InPS$_2$Se$_2$ in P1, No. 1
functional: DFT (PBEsol)
B$_0$: 20 GPa

MgIn$_2$GeN$_4$ in I$\bar{4}$2m, No. 121
functional: HSE12
lowest q = 0 optical phonon frequency ν$_{opt}$ (minus sign if imaginary): 148.7 1/cm

NbS$_2$ (niobium disulfide) in R$\bar{3}$m, No. 166
functional: r2SCAN+rVV10
remark: without LO-TO splitting
maximum zone-center phonon frequency (no LO-TO splitting): 400 1/cm
expt.: NbS2 (3-layer polytype, R3m): highest zone-centre phonon 450 cm⁻¹ (Raman spectroscopy)

β-gold monoselenide, under uniaxial strain of +1.5% in the [001] direction
functional: r2SCAN-L
electronic density of states near the Fermi level (within about 0.2 eV): 0.064 states/eV per atom

Ti$_4$GaO$_2$S in P$\bar{6}$m2, No. 187
functional: TM
electronic density of states near the Fermi level (within about 0.2 eV): 0.675 states/eV per atom

YInSSe in R3m, No. 160
functional: DFT (PBEsol)
density ρ: 5.011 g/cm3
average nearest-neighbour interatomic distance: 2.837 angstrom
lattice constant a: 3.988 angstrom
lattice parameter c: 22.72 angstrom
avg. NN distance at the Y site (6 neighbors): 2.784 angstrom

MgAu2Se4 in I41/a
functional: MACE-MPA-0 (machine-learned potential)
lowest q = 0 optical phonon frequency ν$_{opt}$ (minus sign if imaginary): -65.89 1/cm

Ca$_3$WO$_6$ (tricalcium tungstate) in C2/m, No. 12
functional: HSE06 hybrid DFT
computed E$_g$: 4.61 eV
expt.: Ca3WO6 (P21/c): band gap 3.6 eV (powder, diffuse reflectance)

Fe$_2$Se$_3$ (iron(III) selenide) in R$\bar{3}$c, No. 167
functional: HSE06 hybrid DFT
heat of formation: 0.03 eV per atom

cesium bismuth nitride (CsBiN) in C2/m, No. 12
functional: DFT (PBEsol)
B$_0$: 11 GPa

lanthanum copper indium oxide (LaCu$_2$InO$_4$) in P$\bar{3}$m1, No. 164, biaxially strained by +3% in the (0001) plane
functional: r2SCAN meta-GGA
volume: 16.6 Å^3/atom

hafnium tantalum nitride (Hf$_3$TaN$_4$) in P4/mmm, No. 123
functional: SCAN
electronic density of states near the Fermi level (within about 0.2 eV): 0.282 states/eV per atom

Sn$_2$SiGeO$_8$ in I$\bar{4}$m2, No. 119
functional: DFT (PBEsol)
low-frequency dielectric constant: 14.6

Hf-Au-Cu compound HfAuCu$_4$ in F$\bar{4}$3m, No. 216
functional: DFT (PBEsol)
electronic density of states near the Fermi level (within about 0.2 eV): 0.526 states/eV per atom
shear modulus (VRH average): 78.64 GPa
modulus of elasticity (Hill average): 205.6 GPa
C$_{11}$: 271.4 GPa
C$_{12}$: 130.8 GPa
C$_{44}$: 84.78 GPa

tin arsenide (Sn$_3$As$_4$) in P$\bar{4}$3m, No. 215
functional: r2SCAN meta-GGA
volume: 28.1 Å^3/atom

Y-Zn-Al compound YZn$_3$Al$_2$ in P6/mmm, No. 191
functional: optB88-vdW
computed E$_g$: 0.00 eV

SrPbS$_2$O$_8$ in P$\bar{3}$m1, No. 164, with the lattice vectors of SrCaS$_2$O$_8$
functional: HSE06 hybrid DFT
computed E$_g$: 5.72 eV

15R-zinc sulphide, under uniaxial strain of +2.4% in the [11$\bar{2}$0] direction
functional: HSE06 hybrid DFT
computed E$_g$: 3.34 eV
expt.: unstrained ZnS (phase not stated): band gap 3.66 eV (300 K)

Ag$_2$In$_2$SeS$_3$ in C2, No. 5, biaxially strained by +0.5% in the (001) plane
functional: HSE06 hybrid DFT
lowest q = 0 optical phonon frequency ν$_{opt}$ (minus sign if imaginary): 35.74 1/cm

Ti-Cu compound Ti$_3$Cu$_2$ in I4/mmm, No. 139, at 4 GPa
functional: r2SCAN meta-GGA
remark: without LO-TO splitting
maximum zone-center phonon frequency (no LO-TO splitting): 308 1/cm

K$_2$NaLiSSe in Pmm2, No. 25, biaxially strained by -1% in the (100) plane
functional: HSE12s
computed E$_g$: 3.52 eV

rock-salt magnesium selenide
functional: GW (G0W0@r2SCAN)
computed E$_g$: 3.32 eV
expt.: MgSe (zinc blende, F-43m): band gap 4.05 eV (300 K)

Na3CuAgAuC6 in Cm
functional: evGW0@r2SCAN
computed E$_g$: 2.47 eV

layered LCO in R$\bar{3}$m, No. 166, under uniaxial strain of +2.4% in the [1$\bar{1}$00] direction
functional: DFT (PBEsol)
remark: without LO-TO splitting
maximum zone-center phonon frequency (no LO-TO splitting): 578 1/cm
expt.: unstrained LiCoO2 (rhombohedral layered, R-3m): highest zone-centre phonon 595 cm⁻¹ (Raman spectroscopy)

lithium rhenium chloride (Li$_2$ReCl$_6$) in R$\bar{3}$, No. 148
functional: HSE06+D3(BJ)
effective mass of electrons: 2.32 m_0

Mg2CdZnTe4 in P-4m2, at 3 GPa
functional: r2SCAN meta-GGA
lattice constant a: 4.423 angstrom
lattice parameter c: 12.59 angstrom
density ρ: 4.969 g/cm3
average nearest-neighbour interatomic distance: 2.696 angstrom
minimum first-shell coordination distance d$_{min}$ of Cd: 2.773 angstrom
distance from Cd to its farthest first-shell neighbor: 2.773 angstrom

CuInS$_2$ (copper indium sulfide) in P3m1, No. 156
functional: vdW-DF2
heat of formation: -0.55 eV per atom
expt.: CuInS2 (I-42d): formation enthalpy -221.7 kJ/mol

BeZnPb2SbPAs2 in P1
functional: r2SCAN meta-GGA
heat of formation: -0.06 eV per atom

HfSnO4 in I41/amd
functional: DFT (PBEsol)
lowest q = 0 optical phonon frequency ν$_{opt}$ (minus sign if imaginary): 51.45 1/cm

Sr$_3$SeTe$_2$ in P$\bar{3}$m1, No. 164
functional: DFT (PBEsol)
directional harmonic mean hole mass ⟨1/m$_h$*⟩⁻¹: 0.364 m_0
shear modulus (VRH average): 23.96 GPa
modulus of elasticity (Hill average): 59.55 GPa
C$_{11}$: 68.29 GPa
C$_{12}$: 19.93 GPa

rubidium platinum telluride (Rb$_2$PtTe$_2$) in Immm, No. 71
functional: SevenNet-l3i5 (machine-learned potential)
heat of formation: -0.83 eV per atom

La-Au-Zn compound La$_2$AuZn$_3$ in Pmm2, No. 25
functional: vdW-DF-cx
electronic density of states near the Fermi level (within about 0.4 eV): 0.885 states/eV per atom